First-principles data

Within N12, tetragonal Cs2CaCdSb2 in P-4m2, no. 115 is found to have a Debye temperature from elastic constants of 141.6 K.

Within hybrid DFT (HSE06), orthorhombic Mg3MoW2Rh6 in Cmmm, no. 65 is found to have a mean atomic volume of 14.6 A^3/atom.

Within DFT (LDA), trigonal Ge2In2STe4 in P-3m1, no. 164 (in the Sn2In2STe4 lattice) (remark: without LO-TO splitting) is found to have a top zone-centre optical mode of 182 cm-1.

Within OFR2, orthorhombic Ti2N2O in Cmc2_1, no. 36 is found to have a mean atomic volume of 16.3 A^3/atom.

cubic Sr2RuAlO6 in Fm-3m, no. 225 (+0.5% biaxial strain parallel to (001)) was studied in DFT (r2SCAN) (remark: not the ground state), where its lowest zone-centre optic mode frequency (negative when imaginary) equals -33.41 cm-1.

Ru2AlGa in P4/mmm was studied in PET-OMat-S (machine-learned potential), where its incompressibility equals 197 GPa.

Within LAK, tetragonal Sb4GaNAs4 in I-4, no. 82 (remark: doubtful: it includes the strain energy of another functional's geometry) is found to have an E_form of 0.27 eV per atom.

rhombohedral MgGeN2 in R-3m, no. 166 (+1.5% biaxial strain parallel to (10-10)) was studied in HSE06+BSE, where its n_BSE(589 nm) equals 2.547.

Within SevenNet-l3i5 (machine-learned potential), rhombohedral NaMgZnBO3Br2 in R3, no. 146 is found to have a lowest zone-centre optic mode frequency (negative when imaginary) of 35.19 cm-1.

Within DFT (r2SCAN), cubic RbTcF6 in Fm-3m, no. 225 (+3% biaxial strain parallel to (110)) (remark: doubtful) is found to have a minimum first-shell distance around Rb of 2.799 angstrom and a maximum distance from Rb to its first-shell neighbors of 2.943 angstrom.

Within RPA@r²SCAN, ideal beta-cristobalite GaPO4 is found to have an E_form of -2.22 eV per atom. In experiments on GaPO4 (trigonal, P3121), the formation enthalpy is -1413 kJ/mol.

Within WC, monoclinic La2MoWN6 in Pm, no. 6 (remark: doubtful: the cell and its end members may not have kept one structure) is found to have an energy of mixing ΔE_mix (reference states: LaWN3 and LaMoN3, both in space group Pmc21) of 1.943 meV atom⁻¹.

Within DFT-PBEsol, monoclinic SrCd5Se6 in C2/m, no. 12 (remark: doubtful) is found to have a static dielectric constant ε0 of 42.5.

Within PET-OMat-S (machine-learned potential), Al4B2N4AsP in Cm is found to have an E_form of -0.78 eV per atom.

rhombohedral Mg4ZnSe5 in R3m, no. 160 was studied in rev-vdW-DF2, where its computed energy gap equals 1.81 eV.

Within DFT-PBEsol, cubic Au2TiAl in Fm-3m, no. 225 (in the Zr2TiAl lattice) (remark: without LO-TO splitting) is found to have a top zone-centre optical mode of 123 cm-1.

cubic K2CaZnF6 in Fm-3m, no. 225 was studied in hybrid DFT (HSE06), where its computed energy gap equals 7.70 eV.

BaS3 in P-421m (on the lattice of BaSe3) was studied in AM05, where its computed energy gap equals 1.31 eV. Measurements on BaS3 (P-421m) find a band gap of 2.51 eV (nanostructure, diffuse reflectance).

orthorhombic TaF4 in Fmmm, no. 69 was studied in DFT (r2SCAN), where its computed energy gap equals 0.00 eV.

tetragonal Ga2Se2Te in I4_1md, no. 109 (+1% [001] uniaxial strain, lateral dimensions fixed) was studied in r²SCAN+SOC, where its strain energy equals 0.400 meV atom⁻¹ and its σ (uniaxial, tension positive) equals 0.436 GPa.

tetragonal AlZrIn6 in P4/mmm, no. 123 (in the MgZrIn6 lattice) was studied in DFT-PBEsol, where its basal-plane ρe-ph at room temperature equals 40.06 micro-ohm cm, its phonon-induced electrical resistivity in the c direction at room temperature equals 18.57 micro-ohm cm, its electron-phonon coupling constant λ equals 0.463 and its mean free path of electrons at room temperature equals 7.124 nm.

tetragonal Rh4NiIrAl6 in I4/mmm, no. 139 was studied in DFT-PBEsol, where its lowest zone-centre optic mode frequency (negative when imaginary) equals 104.1 cm-1.

trigonal Al3PBi2 in P3m1, no. 156 was studied in DFT (r2SCAN), where its D_calc equals 5.251 g/cm³, its mean distance to the closest neighbouring atom equals 2.569 angstrom, its a-axis lattice constant equals 4.272 angstrom, its length of lattice vector c equals 21.20 angstrom and its ⟨dNN⟩ (Bi site, 4-fold coordination) equals 2.696 angstrom.

hexagonal LuIr in P6_3/mmc, no. 194 was studied in optB88-vdW, where its mean atomic volume equals 21.7 A^3/atom. Experimentally, LuIr (Pm-3m) has a volume of 18.50 Å³/atom (diffraction).

Within PET-OMat-S (machine-learned potential), rocksalt AlN (under biaxial strain of -3.6% in the (001) plane, other dimensions fixed) is found to have a strain energy of 41.99 meV atom⁻¹ and a half-trace of the in-plane stress tensor (compression negative) of -26.07 GPa.

AuCu2SiS4 in I-42m was studied in r²SCAN+D3(BJ), where its E_form equals -0.46 eV per atom.

Within DFT-PBEsol, monoclinic Ba2MgIn3 in Cm, no. 8 (+1.5% biaxial strain parallel to (001)) (remark: without LO-TO splitting) is found to have a top zone-centre optical mode of 209 cm-1.

Within DFT-PBEsol, orthorhombic CuAl in Amm2, no. 38 is found to have an E_form of -0.03 eV per atom. Experiment gives CuAl (C2/m) a formation enthalpy of -9.8 kcal/mol (298 K).

Within DFT-PBEsol, monoclinic Mg3Zn2STe4 in Cm, no. 8 is found to have a computed minimum direct energy gap of 1.672 eV.

rhombohedral Li3MoS3F3 in R3, no. 146 was studied in hybrid DFT (HSE06), where its computed minimum direct energy gap equals 1.534 eV and its harmonic average of the effective mass of holes over crystal directions equals 0.409 m_0.

Within hybrid DFT (HSE06), orthorhombic Sc2Ni2Si in Immm, no. 71 is found to have a mean atomic volume of 15.2 A^3/atom.

Within rVV10, triclinic SrPbCl2I2 in P-1, no. 2 is found to have a me* of 0.81 m_0.